Calculated properties

r²SCAN predicts that CsNiI3 (space group P63/mmc) has a mean atomic volume of 38.6 Å³/atom. As measured, it has a volume of 36.41 Å³/atom (100 K, diffraction). GGA-PBEsol gives rocksalt ZrC (space group Fm-3m) a mean atomic volume of 12.7 Å³/atom. In the lab, ZrC (Fm-3m) shows a volume of 12.98 Å³/atom (298 K, diffraction). rigid-ion Morse (force field) gives MgZnO2 (space group P3m1) ((0001) plane strained biaxially by +2.4%) a mean atomic volume of 11.8 Å³/atom. PET-OMAD-S (machine-learned potential) gives Mg2Al5 (space group I4/mmm) (+1.2% uniaxial strain along [110]) a mean atomic volume of 17.7 Å³/atom. PET-MAD-S 1.6 (machine-learned potential) predicts that YSc6InN8 (space group C2/m) (at 12 GPa) has a mean atomic volume of 11.3 Å³/atom. GGA-PBEsol gives TiPdZn2 (space group P4/mmm) a mean atomic volume of 14.4 Å³/atom. GGA-PBEsol gives Cs (space group Im-3m) (-0.8% uniaxial strain along [001]) a mean atomic volume of 108.5 Å³/atom. Experiment gives unstrained Cs (Im-3m) a volume of 111.66 Å³/atom (78 K, diffraction). GGA-PBEsol predicts that AuBiNb2O6 (space group Pmm2) has a mean atomic volume of 13.0 Å³/atom. r²SCAN predicts that TaTiPd2Si4 (space group Pm) (under 2.5 GPa) has a mean atomic volume of 14.8 Å³/atom. GGA-PBEsol predicts that Co4FePt3 (space group I4/mmm) (+3% biaxial strain in the (001) plane) has a mean atomic volume of 12.7 Å³/atom. GGA-PBEsol gives Hg2SSe (space group P3m1) a mean atomic volume of 27.3 Å³/atom. PET-OMat-S (machine-learned potential) gives Li2GaAlGe2 (space group R3m) a mean atomic volume of 18.2 Å³/atom. MACE-MPA-0+D3(BJ) (machine-learned potential) predicts that SnS2 (space group I-42d) has a mean atomic volume of 26.2 Å³/atom. GGA-PBEsol gives InAlN2 (space group R3m) a mean atomic volume of 12.9 Å³/atom. SevenNet-l3i5 (machine-learned potential) gives YNbO4 (space group P2/c) a mean atomic volume of 12.7 Å³/atom. Experimentally, YNbO4 (C2/c) has a volume of 12.22 Å³/atom (diffraction). rigid-ion Morse (force field) predicts that Ti2GeO6 (space group C222) (-1.2% uniaxial strain along [100]) has a mean atomic volume of 18.4 Å³/atom. PET-MAD-S 1.6 (machine-learned potential) gives La4LuSc3O12 (space group P-1) a mean atomic volume of 13.5 Å³/atom. GGA-PBE predicts that Pb2MgMoO6 (space group I4/m) ((001) plane strained biaxially by -2%) has a mean atomic volume of 12.7 Å³/atom. MACE-MPA-0 (machine-learned potential) gives Pb2ScNbO6 (space group Amm2) a mean atomic volume of 14.5 Å³/atom. GGA-PBEsol gives TiAl3O6 (space group R3) a mean atomic volume of 9.1 Å³/atom. GGA-PBEsol gives HfZr5N6 (space group P2/m) ((001) plane strained biaxially by +1.2%) a mean atomic volume of 11.9 Å³/atom. GFN1-xTB (tight binding) predicts that SnSi4Ge5 (space group Cm) has a mean atomic volume of 23.9 Å³/atom. GGA-PBEsol predicts that Cu2Mn2AsPb (space group P4mm) has a mean atomic volume of 15.9 Å³/atom. PET-OMat-S (machine-learned potential) gives Ni4AgCuSn2 (space group R-3m) (+2.25% uniaxial strain along [0001]) a mean atomic volume of 14.2 Å³/atom.